Computed values

## NBT in #99, under 4 GPa
DFT-r2SCAN results
calculated lowest direct band-gap energy E$_{dir}$: 2.906 eV
measured: NaBiTi2O6 (alloy, R3c) at ambient pressure: band gap 3.26 eV (diffuse reflectance)

## Hf$_2$ZrGe$_3$N$_8$ in #1, in the Hf$_2$ZrSi$_3$N$_8$ lattice
HSE06@PBE results
calculated lowest direct band-gap energy E$_{dir}$: 3.646 eV